Measurements on PtTe2 (P-3m1) find a formation enthalpy of -81 kJ/mol (powder, 298.15 K, calorimetry). According to DFT (LDA), trigonal PtTe2 (#164) (remark: doubtful: it includes the strain energy of another functional's geometry) has a ΔH_f of -0.35 eV/atom.
At the rVV10 level, Ge2V2Te5 (P-3m1) shows a cell volume per atom of 27.2 A^3/atom.
At the DFT (r2SCAN) level, rhombohedral YKS2 (#166) (+0.5% strain applied along the [11-20] axis) shows a directionally averaged hole effective mass (harmonic mean) of 0.603 m_e, an elastic strain energy of 0.147 meV atom⁻¹ and a tension-positive uniaxial stress of 0.412 GPa.
According to rSCAN, O3-type CrNaO2 (remark: not the ground state) has a maximum local spin moment of 2.887 μ_B.
According to SevenNet-0 (machine-learned potential), orthorhombic CuSn5O6 (#25) (remark: doubtful: it includes the strain energy of another functional's geometry) has a ΔH_f of -1.18 eV/atom.
According to hybrid DFT (HSE06), a sheet of BiSbSe3 (-1% in-plane biaxial strain) (remark: doubtful: the step to a band edge, which was taken from another method's bands, may not hold here) has a calculated band gap of 1.15 eV.
According to DFT (PBEsol), monoclinic PbGeCSi (#6) (+1% isotropic strain within the (001) plane) (remark: doubtful) has an electronic density of states near the Fermi level (within about 0.2 eV) of 0.217 states/eV per atom.
According to SCAN, Al2InGaO6 (R3) has an average electron effective mass of 0.31 m_e.
According to r2SCAN+rVV10, tetragonal ZrGeTe (#129) (uniaxial ε_[001] = +2.4%, ε_⊥ = 0) has an elastic strain energy of 2.814 meV atom⁻¹ and a tension-positive uniaxial stress of 1.088 GPa.
At the MACE-MPA-0 (machine-learned potential) level, orthorhombic Ti2ZrN3 (#71) (-2% isotropic strain within the (001) plane) shows a cell volume per atom of 10.3 A^3/atom.
At the DFT (PBE) level, monoclinic ordered Ge0.5Si2.5N4 (#6) (+3% strain applied along the [010] axis) shows an a of 7.674 Å, a b of 3.044 Å, a cell length c of 7.697 Å, a mass per unit volume of 3.459 g/cm³, a ⟨d_NN⟩ of 1.752 Å and a distance from nitrogen to the closest atom in its first coordination shell of 1.726 Å.
At the PET-OMat-S (machine-learned potential) level, hexagonal WCrN2 (#187) (-1.5% isotropic strain within the (0001) plane) shows an elastic strain energy of 7.840 meV atom⁻¹ and an avg. in-plane stress (+ = tension) of -8.825 GPa.
As measured, Zr (P63/mmc) has a bulk modulus of 89.8 GPa. According to DFT (r2SCAN), fcc Zr has a bulk modulus B of 90 GPa.
According to HSE06@PBE, CdZn3Se2Te2 (Pm) (-1.2% biaxial strain in the (001) plane) has a calculated minimum direct band gap of 1.406 eV.
According to DFT (PBE), cubic SnLiSc (#216) has an elastic stiffness coefficient c44 of 38.81 GPa, a Poisson's ratio (Voigt–Reuss–Hill average) of 0.245, a longitudinal sound speed in the polycrystalline material of 4.622 km/s, a transverse sound velocity v_t of the polycrystalline aggregate of 2.684 km/s and an elastic Debye temperature θ_D of 320.8 K.
Experimentally, Si0.5Ge0.5 (alloy, amorphous) has an optical gap of 1.45 eV (film, hydrogenated a-Si,Ge:H, about 50 at.% Ge, glow discharge, Tauc plot). At the DFT (PBEsol) level, SiGe (P-3m1) (remark: doubtful: the gap is so narrow that the bands may be crossed or inverted) shows a calculated band gap of 0.06 eV.
According to DFT (PBEsol), IrCoSi2 (P21) (+1% biaxial strain in the (001) plane) has an a of 4.607 Å, a b of 4.640 Å, a cell length c of 4.525 Å, a mass per unit volume of 10.55 g/cm³, a ⟨d_NN⟩ of 2.356 Å and a distance from cobalt to the closest atom in its first coordination shell of 2.316 Å.
At the hybrid DFT (HSE06) level, tetragonal Zr3SrCa2O9 (#123) shows a calculated minimum direct band gap of 5.288 eV.
When AlN (P63mc) is measured, the static permittivity is 9 (wurtzite, at 1 MHz). According to DFT (LDA), wurtzite AlN has a static k value of 8.4.
At the mBJ level, monoclinic ordered Mg0.5Cd0.25Hg0.25Te (#8) shows a directionally averaged hole effective mass (harmonic mean) of 0.381 m_e.
According to PBE+D3(BJ), trigonal GaIn5Se5S (#156) has a Hill-averaged shear modulus G_H of 16.27 GPa, a VRH Young's modulus of 41.22 GPa, an elastic stiffness coefficient c11 of 70.43 GPa, an elastic stiffness coefficient c12 of 22.30 GPa and an elastic stiffness coefficient c13 of 14.50 GPa.
At the DFT (PBEsol) level, orthorhombic ordered Ge0.25Si0.75O2 (#71) shows a cell volume per atom of 8.2 A^3/atom.
Experimentally, MgGeO3 (R-3) has a volume of 9.67 Å³/atom (diffraction). According to DFT (PBE), ilmenite-type MgGeO3 (R-3) has a cell volume per atom of 10.1 A^3/atom.
According to PBE+U, tetragonal ordered SnS0.5Te0.5 (#123) has a cell volume per atom of 29.2 A^3/atom.
At the rev-vdW-DF2 level, trigonal ordered PtS1.5Se0.5 (#156) shows a cell volume per atom of 19.9 A^3/atom.
According to optB88-vdW, orthorhombic GaScO3 (#62) (+0.75% strain applied along the [001] axis) has a calculated minimum direct band gap of 4.004 eV.
As measured, NbAgO3 (Pbcm) has a volume of 12.15 Å³/atom (292 K, diffraction). According to DFT (r2SCAN), cubic NbAgO3 (#221) has a cell volume per atom of 12.4 A^3/atom.
According to DFT (PBE), hexagonal SnMnNd (#186) has a cell volume per atom of 24.4 A^3/atom.
According to DFT (PBE), cubic TaMg7 (#225) (+3% strain applied along the [001] axis) has an elastic strain energy of 2.225 meV atom⁻¹ and a tension-positive uniaxial stress of 1.252 GPa.
According to SevenNet-l3i5 (machine-learned potential), orthorhombic Sn8AgCo (#21) (remark: without LO-TO splitting) has a maximum zone-center phonon frequency (no LO-TO splitting) of 150 cm⁻¹.
According to LAK, B3 AlAs (-3% isotropic strain within the (001) plane) has an elastic strain energy of 17.65 meV atom⁻¹ and an avg. in-plane stress (+ = tension) of -4.111 GPa.
Experimentally, unstrained CdTe (F-43m) has a volume of 34.01 Å³/atom (diffraction). At the DFT (PBE) level, zincblende CdTe (#216) (-1% strain applied along the [111] axis) shows a cell volume per atom of 36.6 A^3/atom.